Simulation summary

* lonsdaleite (C) (P63/mmc): GGA-PBEsol shear modulus (Hill average) 533.2 GPa, Young's modulus (Hill average) 1148 GPa, elastic constant C11 1218 GPa, elastic constant C12 108.3 GPa, elastic constant C13 18.93 GPa [measured: C (Fd-3m): shear modulus 534 GPa; C (diamond, Fd-3m): Young's modulus 1000 GPa (type IIa)]
* ordered CdS0.5Se0.5 (P3m1, No. 156), +1.5% uniaxial deformation along [0001]: PET-OMAD-S (machine-learned potential) (remark: without LO-TO splitting) highest zone-center phonon 257 cm-1
* Nb2TiZr3N6 (Pm, No. 6), +1% uniaxial deformation along [100]: GGA-PBE longest distance from N to its first shell of neighbours 2.391 Å, mean transverse strain -0.273 %
* SnGeSiN4 (Cm, No. 8): PBE+D3(BJ) electron effective mass 0.27 m_e
* Ga6PN5 (P31m, No. 157), under biaxial strain of +1% in the (0001) plane: GGA-PBEsol (remark: doubtful) mean electronic relative permittivity 7.175
* HgTe (F-43m), +0.8% uniaxial strain along [110]: GGA-PBE (remark: without LO-TO splitting) highest zone-center phonon 97 cm-1 [measured: HgTe (zinc blende, F-43m): highest zone-centre phonon 116 cm⁻¹ (film, 1.5 K, resonant Raman scattering)]
* germanium selenide, sheet, under an in-plane biaxial strain of +0.8%: PW91 electron affinity 3.50 eV
* Nb2CN (Pmmm, No. 47): GGA-PBE longest distance from C to its first shell of neighbours 2.233 Å
* CdSnO3 (R32), +3% biaxial strain in the (0001) plane: r²SCAN (remark: without LO-TO splitting) highest zone-center phonon 608 cm-1
* CuAu-ordered GaP0.5As0.5: r²SCAN (remark: without LO-TO splitting) highest zone-center phonon 354 cm-1
* tetragonal zirconia, under biaxial strain of +1.5% in the (110) plane: GGA-PBE static dielectric constant 185.6 [measured: unstrained ZrO2 (tetragonal, P42/nmc): static permittivity 26 (ceramic, 298 K, at 100 kHz)]
* lutetium oxide (P-4m2, No. 115): HSE computed band gap 2.64 eV [measured: Lu2O3 (Ia-3): band gap 5.5 eV]
* Sr2CaO3 (P-3m1), -1.2% biaxial strain in the (0001) plane: SevenNet-0 (machine-learned potential) volume 16.2 Å³/atom
* Ru2PbCaO6 (Imm2, No. 44): GGA-PBE magnetic moment 0.32 μB/atom
* ordered Cd0.25Zn0.75F2 (C2/m, No. 12): GGA-PBEsol computed band gap 2.98 eV
* Pb2ZrTiO6 (P4/mmm), at 6 GPa: mBJ (remark: doubtful) electron effective mass 1.00 m_e
* wurtzite CdSe (P63mc), +2% uniaxial strain along [0001]: bond-order (force field) energy relative to the unstrained cell 2.370 meV/atom, uniaxial stress, positive in tension 1.417 GPa
* L11 CuNi, under 1.5 GPa pressure: MACE-MPA-0 (machine-learned potential) volume 11.3 Å³/atom
* NbTaLi2O6 (C2, No. 5), (001)-plane biaxial strain: +1.5%, cell clamped out of plane: GGA-PBE mean distance to the nearest neighbour 1.982 Å, shortest distance from Ta to its first shell of neighbours 1.971 Å, longest distance from Ta to its first shell of neighbours 2.078 Å
* Li2HgGeO4 (C2221), -1.5% uniaxial strain along [010]: HSE06@PBE computed band gap 3.04 eV
* tetragonal perovskite lead titanate, +1% uniaxial deformation along [001]: GGA-PBEsol mean transverse strain -0.210 %
* NbTiSiGe (Pmmm), at 5 GPa: GGA-PBE longest distance from Ti to its first shell of neighbours 2.952 Å, change in volume -3.416 %
* Al2Ga (P-3m1, No. 164), under biaxial strain of -1.2% in the (0001) plane: PET-OMat-S (machine-learned potential) volume 17.0 Å³/atom
* CSn2 (Imma): GGA-PBEsol formation energy 0.61 eV/atom
* WSiGe (P3212, No. 153): r²SCAN+D3(BJ)-ATM formation energy -0.02 eV/atom
* HfSiC2 (P3m1): PW91 (remark: doubtful: it includes the strain energy of another functional's geometry) formation energy -0.15 eV/atom
* ScBP2 (Cm, No. 8): DFT-LDA density of states within about 0.4 eV of the Fermi level 0.232 states/eV per atom
* MoLaKO4 (P4/nmm, No. 129): GGA-PBEsol lowest optical phonon at the zone centre (negative if imaginary) 52.71 cm⁻¹
* BiLi2SbS4 (Pmma, No. 51), under 0.5 GPa pressure: GGA-PBE longest distance from Bi to its first shell of neighbours 2.854 Å, change in volume -0.828 %
* Li2AgF3 (P63/mcm): WC (remark: doubtful) hole mass (harmonic mean over directions) 1.248 m_e
* antimony trifluoride (Pm-3m, No. 221): r²SCAN formation energy -2.36 eV/atom [measured: SbF3 (Ama2): formation enthalpy -907 kJ/mol]
* CuAuSb (Pmm2, No. 25): GGA-PBEsol volume 18.3 Å³/atom